Computed values

compound, symmetry, case, method, remark, result, experiment
Ti2SnS4Te2, Cm, -, HSE06, -, calculated band gap 0.0 eV, -
monoclinic Pt₂Zr₃Si₄, C2/m, -, PBEsol, -, energy of formation -1.0 eV per atom, -
tetragonal TaTl₂SBr₅, I4mm, -, EV93, doubtful, hole mass (harmonic mean over directions) 1.687 m_e, -
trigonal Bi₂CoSr₃O₉, P3̄m1, -, SevenNet-0 (machine-learned potential), without LO-TO splitting, top optical phonon 546 cm⁻¹, -
orthorhombic CH₃SiNO, Pnma, -, HSE06+D3(BJ), -, lowest optical phonon at the zone centre (negative if imaginary) 45.52 cm⁻¹, -
cubic AlCoPtMn, F4̄3m, -, PBEsol, -, net moment 1.2 μB per atom, -
CoCu4Ag4, I4/mmm, -, PBEsol, not the ground state, density of states within about 0.2 eV of the Fermi level 0.735 states/eV per atom; spin polarisation near the Fermi level -62.11 %; shear modulus (Hill average) 39.46 GPa; Young's modulus (Hill average) 108.2 GPa; elastic constant C11 198.3 GPa; elastic constant C12 95.00 GPa, -
Nb2RuAl3, P63/mmc, -, PBEsol, -, volume 15 Å³ per atom, -
SrPtAg4, P-6m2, -, PBEsol, -, energy of formation -0.3 eV per atom, -
monoclinic Pd₂Cr, P2₁/m, biaxially strained by +2.4% in the (001) plane, PBEsol, -, longest distance from Pd to its first shell of neighbours 2.789 Å; strain normal to the (001) plane -2.817 %, -
C49-titanium disilicide, -, -, r2SCAN, -, volume 14 Å³ per atom, TiSi2 (Fddd): volume 14.14 Å³/atom (diffraction)
monoclinic C₇H₃F₂N, P2₁/m, at 3 GPa, rVV10, doubtful, mean electron mass 1.99 electron masses, -
hexagonal Ni₃W₄, P6/mmm, -, EAM (force field), -, volume 14 Å³ per atom, -
trigonal ordered Cd₀.₃₇₅Zn₀.₆₂₅S₀.₅Se₀.₅, P3m1, at 2 GPa, HSE06, -, calculated smallest direct gap 1.819 eV; hole mass (harmonic mean over directions) 0.444 m_e, -
cubic strontium titanium trioxide, Pm3̄m, sheared by +1.5% between the [001] and [110] axes, LDA, doubtful, hole mass (harmonic mean over directions) 1.099 m_e, -
C2H2N2S, Pnma, at 4 GPa, HSE06+D3(BJ), -, calculated band gap 3.1 eV, -
orthorhombic C₅H₅Br₂N, Pca2₁, at 3 GPa, GW (G0W0 from r2SCAN), -, calculated band gap 4.7 eV, -
triclinic C₁₀H₁₅N₃O₈, P1, -, DD-RSH-CAM, -, calculated smallest direct gap 8.178 eV, -
orthorhombic Ag₄Pt₃Sr₂, Fmmm, -, PBEsol, -, lowest optical phonon at the zone centre (negative if imaginary) 35.50 cm⁻¹, -
Mg3NiAu2, P4/mmm, -, PBEsol+DMFT, -, largest lasting moment of a d shell in the paramagnet 0.065 μB; largest instantaneous moment of a d shell 0.833 μB; mass enhancement of the quasiparticles 1.103, -
rhombohedral VNa₃Te₄, R3m, at 6 GPa, PBEsol, -, volume 24 Å³ per atom, -
rhombohedral Co₃CuRu₃, R3m, -, PBEsol, -, density of states within about 0.2 eV of the Fermi level 1.210 states/eV per atom; spin polarisation near the Fermi level -14.19 %; largest spin moment on one atom 1.489 μB, -
Pt6Cu3AlIn2, C2/m, -, PBEsol, -, lowest optical phonon at the zone centre (negative if imaginary) 58.95 cm⁻¹, -
Mg2Ga2O2Se3, P-3m1, -, r2SCAN+D3(BJ), -, mean electron mass 0.21 electron masses, -
tetragonal GaPtTi₄, I422, -, PET-OMAD-S (machine-learned potential), -, elastic constant C44 44.14 GPa; Poisson's ratio (Hill average) 0.441, -
tetragonal ScLaO, P4/nmm, -, PBEsol, -, density 4.511 g/cm³; mean distance to the nearest neighbour 2.592 Å; lattice constant a 4.101 Å; lattice constant c 8.748 Å; mean distance from the Sc site to its 4 nearest neighbours 3.055 Å, -
orthorhombic ordered Hf₀.₅Ti₁.₅CN, Pmmm, -, MACE-MPA-0 (machine-learned potential), -, lowest optical phonon at the zone centre (negative if imaginary) 151.5 cm⁻¹, -
CaPd2GeSi, P4/nmm, -, r2SCAN, -, bulk modulus 106 GPa, -
monoclinic Si₂HCl₅, P2₁/c, at 1 GPa, HSEsol, -, mean electron mass 1.90 electron masses, -
cubic PdV₃N, Pm3̄m, -, r2SCAN, -, volume 12 Å³ per atom, -
orthorhombic Hf₄CO, Pmmm, -, HSE06, -, density of states within about 0.4 eV of the Fermi level 0.332 states/eV per atom, -
Sn2HfGeO6, R3, -, HSE12, -, calculated smallest direct gap 3.929 eV, -